{"formula": "L12 Pt3Pb", "sg": "Pm-3m", "xc": "sX-LDA", "volume [Å³ per atom]": 16.5, "expt.": "volume = 16.71 Å³/atom (diffraction)"}
{"formula": "MgAg2SnTe4", "sg": "I-4", "case": "+2.4% uniaxial strain along [100]", "xc": "WC", "lowest optical phonon at the zone centre (negative if imaginary) [cm⁻¹]": 22.40}